Simulation summary

* tetragonal Co₃Ir₃MoTi (P4̄m2): DFT-r2SCAN calculated density 14.44 g/cm^3, average nearest-neighbour interatomic distance 2.607 angstrom, unit-cell edge length a 3.726 angstrom, unit-cell edge length c 7.432 angstrom, average of the 12 shortest interatomic distances from the Ir site 2.637 angstrom
* tetragonal B₂NP (P4̄m2), uniaxially strained by +2% along [001]: LDA (VWN) calculated minimum vertical band gap 0.549 eV
* tetragonal AsBa₂ (I4/mmm): DFT-r2SCAN near-Fermi-level density of states (DOS, window half-width ≈ 0.4 eV) 0.553 states/eV per atom
* orthorhombic Ag₃Cu₂InSn₂ (Amm2), using the Ag₃AuCu₂Sn₂ cell parameters: DFT-HSE06 calculated band gap 0.00 eV
* monoclinic CsI₄K₂Tl (P2/m): MS-PBEl calculated minimum vertical band gap 3.952 eV
* 21R-SiC (R3m), +3.6% uniaxial strain along [1-100]: DFT-r2SCAN unit-cell edge length a 3.158 angstrom, unit-cell edge length c 52.72 angstrom, calculated density 3.138 g/cm^3, average nearest-neighbour interatomic distance 1.891 angstrom, shortest Si–X distance (X in the first shell) 1.889 angstrom, first-shell Si bond distance (max.) 1.930 angstrom [experimental value: unstrained SiC (21R (ccchcch stacking), R3m): a = 3.073, c = 52.78 Å (hexagonal axes); unstrained SiC (hexagonal, P63mc): density 3211 kg/m³ (298 K)]
* orthorhombic N₃VZr₂ (Immm): AM05 (remark: doubtful: it includes the strain energy of another functional's geometry) formation energy from the elements -1.49 eV/atom
* hexagonal CuSnY (P6₃mc): OFR2 near-Fermi-level density of states (DOS, window half-width ≈ 0.2 eV) 0.149 states/eV per atom
* stibnite S₃Sb₂, biaxially strained by +4.5% in the (001) plane: HSE06+D3(BJ) calculated band gap 1.55 eV [experimental value: unstrained S3Sb2 (Pnma): band gap 1.68 eV]
* rhombohedral HfSe₂ (R3̄m), external pressure of 4 GPa: HSE06+D3 (remark: doubtful: two programs disagree under rev-vdW-DF2) calculated band gap 0.56 eV [experimental value: HfSe2 (P-3m1) at ambient pressure: band gap 1.1 eV]
* tetragonal Br₅K₂P (I4mm): mBEEF me* 0.62 m_e
* YMoN3 (Ama2): DFT-r2SCAN minimum optical phonon frequency ω_min at the Γ point (imaginary modes negative) 78.98 cm^-1, direction-averaged lattice contribution to the thermal conductivity at 300 K 5.531 W m⁻¹ K⁻¹, average κL at 300 K (isotopically pure) 5.558 W m⁻¹ K⁻¹
* rhombohedral NaSeTeY (R3m): DFT-PBEsol V/N 27.6 Å3/atom
* triclinic Ag₃Au₃Fr₂S₄ (P1̄): DFT-r2SCAN harmonic mean of the directional hole effective masses 0.561 m_e, Voigt–Reuss–Hill shear modulus 6.30 GPa, Young's modulus (Voigt–Reuss–Hill average) 16.10 GPa, highest Γ-point phonon frequency of the simulation cell 345.7 cm^-1, Poisson's ratio (Voigt–Reuss–Hill average) 0.278, vL (polycrystal) 1.768 km s⁻¹
* Ti2Pt2S3Se5 (Pm), +2.25% uniaxial strain along [001]: HSE06+D3(BJ) (remark: doubtful) calculated band gap 0.24 eV
* orthorhombic FrLiMgSeTe (C222₁): DFT-r2SCAN formation energy from the elements -1.37 eV/atom
* monoclinic AlIn₃NP₃ (Cm): DFT-r2SCAN minimum optical phonon frequency ω_min at the Γ point (imaginary modes negative) 59.25 cm^-1
* tetragonal AsBi₂In₄P (P4̄2m): SG4 V/N 31.8 Å3/atom
* monoclinic CaFeOSe (P2₁): PBE0 net magnetization 0.00 μ_B/atom
* ZnCdSSe (Cm), +0.5% biaxial strain in the (001) plane: DFT-HSE06 calculated band gap 2.14 eV [experimental value: Cd0.5Zn0.5S0.5Se0.5 (wurtzite, P63mc): band gap 2.43 eV (film, 300 K, optical transmission)]
* tetragonal Cu₂HgS₄Sn (I4̄2m): DFT-r2SCAN unit-cell edge length a 5.588 angstrom, unit-cell edge length c 10.93 angstrom, calculated density 5.593 g/cm^3, average nearest-neighbour interatomic distance 2.357 angstrom, shortest Cu–X distance (X in the first shell) 2.307 angstrom, first-shell Cu bond distance (max.) 2.307 angstrom [experimental value: a = 5.566, c = 10.88 Å (stannite, 300 K), density 5.56 g/cm³ (tetragonal)]
* La4SnSe3 (I4/mmm), +1.6% uniaxial strain along [100]: MACE-MPA-0 (machine-learned potential) V/N 30.6 Å3/atom
* half-Heusler LiNZn, under uniaxial strain of +1% in the [111] direction, other dimensions fixed: SCAN strain energy Es 0.607 meV per atom, uniaxial tensile stress (negative in compression) 2.282 GPa
* monoclinic ZnC₄H₄Se₄ (C2): DFT-r2SCAN formation energy from the elements 0.03 eV/atom
* monoclinic Si₃Sn (C2/m): HISS calculated band gap 0.79 eV
* orthorhombic BrI (Cmcm): rVV10 highest Γ-point phonon frequency of the simulation cell 166.7 cm^-1
* orthorhombic Al₄AsSb₃ (Pmm2): DFT-HSE06 V/N 27.6 Å3/atom
* SmGaSe2 (Pm): PBEsol+SOC net magnetization 1.34 μ_B/atom
* tetragonal SW (I4₁md), using the NbS cell parameters: DFT-PBEsol bulk resistivity × MFP, basal plane 6.871 10⁻¹⁶ Ω m², ρ0λ along c 13.63 10⁻¹⁶ Ω m²
* hexagonal GeHfMn (P6̄2m): optB88-vdW net magnetization 0.82 μ_B/atom
* tetragonal BaP₂V₂ (I4/mmm): PET-OMat-S (machine-learned potential) Voigt–Reuss–Hill shear modulus 41.26 GPa, Young's modulus (Voigt–Reuss–Hill average) 105.8 GPa, C11 118.6 GPa, C12 74.98 GPa, C13 57.14 GPa, C33 115.9 GPa
* tetragonal AgAu₃Mg₂Y₂ (I4mm): PET-OMAD-S (machine-learned potential) Voigt–Reuss–Hill shear modulus 29.59 GPa, Young's modulus (Voigt–Reuss–Hill average) 78.65 GPa, highest Γ-point phonon frequency of the simulation cell 235.4 cm^-1, ΔH_mix relative to MgYAu₂ (P4/mmm) and MgYAg₂ (P4/mmm) -6.494 meV per atom, Poisson's ratio (Voigt–Reuss–Hill average) 0.329, vL (polycrystal) 3.478 km s⁻¹